Task: estimate the HSE03 result for Ba2GaAl7 (P-4m2).
Answer: volume 23.4 Å³/atom

Q: What does DFT-LDA give for ordered BCl₁.₅I₁.₅ (Pm, no. 6)?
A: The shear modulus (Hill average) is 3.20 GPa, the Young's modulus (Hill average) is 8.56 GPa and the Poisson's ratio (Hill average) is 0.336.

Task: estimate the HSE06 hybrid DFT result for w-boron nitride (+2.4% axial strain in the [112̄0] direction).
Answer: calculated smallest direct gap 9.604 eV
In the lab, BN (hexagonal (layered), P63/mmc) shows a smallest direct gap of 6.42 eV (film, 300 K, photocurrent excitation spectroscopy).

Task: estimate the DFT (PBEsol) result for zinc-blende InSb (F-43m) (+1.2% uniaxial strain along [110]).
Answer: energy relative to the unstrained cell 0.631 meV/atom and uniaxial stress, positive in tension 0.646 GPa